| formula | space group | case | functional | result | experimental value |
|---|---|---|---|---|---|
| orthorhombic Mg₃HgS₄ (magnesium mercury sulfide) | Pmm2, #25 | - | HSE06 | mass density 3.564 g cm⁻³; mean nearest-neighbour distance 2.460 Å; cell parameter a 4.059 Å; unit-cell edge length b 8.092 Å; unit cell dimension c 5.699 Å; average distance from the Mg site to its 4 nearest neighbors 2.451 Å | - |
| rhombohedral Ga₇AlP₄Bi₄ | R3m, #160 | - | BEEF-vdW | calculated bandgap energy 0.0 eV | - |
| trigonal LaMnSbO₆ | P312, #149 | +2% biaxial strain in the (0001) plane, other dimensions held | HISS | net magnetization 0.3 Bohr magnetons per atom | - |
| orthorhombic SrHfO₃ (strontium hafnium oxide) | Cmcm, #63 | -1% uniaxial strain along [100] | HSE06 | calculated bandgap energy 4.9 eV | unstrained SrHfO3 (cubic perovskite, Pm-3m): band gap = 6.1 eV |
| Ta2Ir5Co | Amm2 | -1% biaxial strain in the (001) plane | r2SCAN | maximum first-shell Co–neighbour separation r_max 2.815 Å; out-of-plane strain normal to (001) 0.695 % | - |
| monoclinic VHf₂SeS₅ | Cm, #8 | at 1 GPa | PBEsol | electronic DOS in a window of about ±0.2 eV centered on the Fermi energy 0.469 states/eV per atom; spin polarization near the Fermi level 92.80 %; maximum local spin moment 1.412 Bohr magnetons | - |
| Cu2MnSiSSe3 | Cm | - | LDA | calculated bandgap energy 0.2 eV | - |
| orthorhombic AgAlO₂ | - | +1.5% uniaxial strain along [010] | PBEsol+D3(BJ) | calculated bandgap energy 0.7 eV | unstrained AgAlO2 (orthorhombic β, Pna21): band gap = 2.95 eV |
| monoclinic C₁₀H₁₀Br₆IN₂P | C2/m, #12 | - | DD-PBE0 | calculated minimum direct energy gap 2.590 eV | - |
| tetragonal Cs₂HfBr₅I | I4mm, #107 | - | HSE06 | cell parameter a 7.988 Å; unit cell dimension c 11.28 Å; mass density 4.479 g cm⁻³; mean nearest-neighbour distance 2.940 Å; distance from cesium to the closest atom in its first coordination shell 3.992 Å; maximum first-shell Cs–neighbour separation r_max 4.003 Å | - |
| trigonal TiV₃Pb₂Ge₂ (titanium vanadium lead germanide) | P3m1, #156 | - | r²SCAN+rVV10 | atomic volume 19 A^3/atom | - |
| rhombohedral VGaS₂ (vanadium gallium sulfide) | R-3m, #166 | - | r2SCAN | calculated bandgap energy 0.0 eV | - |
| trigonal intermetallic MnIr₃Al₂ | P-3m1, #164 | - | r2SCAN | ΔH_f -0.8 eV atom⁻¹ | - |
| trigonal Hf₃Ta₂WN₆ (hafnium tantalum tungsten nitride) | P3m1, #156 | +3% uniaxial strain along [11-20] | WC | electronic DOS in a window of about ±0.4 eV centered on the Fermi energy 0.340 states/eV per atom | - |
| trigonal HfZr₃P₄ (hafnium zirconium phosphide) | P3m1, #156 | - | M11-L | electronic DOS in a window of about ±0.4 eV centered on the Fermi energy 0.358 states/eV per atom | - |
| LaPd2Al2 | P4/nmm | +1.5% biaxial strain in the (001) plane | optPBE-vdW | atomic volume 20 A^3/atom | - |
| Zr4CrN5 | R-3m | - | PBEsol | calculated bandgap energy 0.0 eV | - |
| tetragonal Sr₂CaRuO₆ (strontium calcium ruthenium oxide) | I4/m, #87 | -0.8% biaxial strain in the (001) plane | PBEsol | net magnetization 0.2 Bohr magnetons per atom | - |
| tetragonal intermetallic Nb₅WMo₄ | P4/mmm, #123 | - | HSE06 | ΔH_f -0.1 eV atom⁻¹ | - |
| hexagonal intermetallic SrLi₆Zn₄ | P-6m2, #187 | - | r2SCAN | electronic DOS in a window of about ±0.4 eV centered on the Fermi energy 0.450 states/eV per atom | - |
| tetragonal Rb₃SiH₇ | P4/mbm, #127 | - | r2SCAN | hole effective mass (harmonic mean over directions) 1.108 m0 | - |
| Mg3Hg5S8 | R3m | at 1 GPa | PBEsol | hole effective mass (harmonic mean over directions) 0.246 m0 | - |
| tetragonal Al₄SnSiTe₂ | I-4, #82 | +2% biaxial strain in the (001) plane | PBEsol | atomic volume 29 A^3/atom | - |
| Mg7CuO8 | R-3m | - | PBEsol | electronic DOS in a window of about ±0.4 eV centered on the Fermi energy 0.167 states/eV per atom; spin polarization near the Fermi level -92.89 %; maximum local spin moment 0.609 Bohr magnetons | - |
| monoclinic Cd₃S₂Te | Cm, #8 | +3% biaxial strain in the (001) plane | PBEsol | hole effective mass (harmonic mean over directions) 0.263 m0; E(ε) − E(0) 12.43 meV/atom; average in-plane stress (tensile positive) 2.489 GPa | - |
| ZrTa3 | Fm-3m | on the lattice of TiTa3 | r2SCAN | bulk elastic modulus 211 GPa | - |
| wurtzite HgTe | P63mc | - | MACE-MPA-0 (machine-learned potential) | atomic volume 37 A^3/atom | HgTe (F-43m): volume = 33.50 Å³/atom (diffraction) |
| orthorhombic intermetallic RuNiAg₂Al₆ | Amm2, #38 | - | PBEsol | atomic volume 14 A^3/atom | - |
| FeCoPd6 | P4/mmm | -1.5% biaxial strain in the (001) plane | HSE06 | net magnetization 1.0 Bohr magnetons per atom | - |
| monoclinic VPtTe₄ (vanadium platinum telluride) | P2/m, #10 | - | vdW-DF2 | ΔH_f -0.3 eV atom⁻¹ | - |
| hexagonal AlP (aluminum phosphide) | P6₃/mmc, #194 | - | PBEsol | mass density 2.479 g cm⁻³; mean nearest-neighbour distance 2.345 Å; cell parameter a 4.062 Å; unit cell dimension c 5.432 Å; average distance from the P site to its 5 nearest neighbors 2.494 Å | AlP (sphalerite, F-43m): density = 2.36 g/cm³ (X-ray density) |
| monoclinic HgZnSSe | Cm, #8 | - | SevenNet-l3i5 (machine-learned potential) | ΔH_f -0.4 eV atom⁻¹ | - |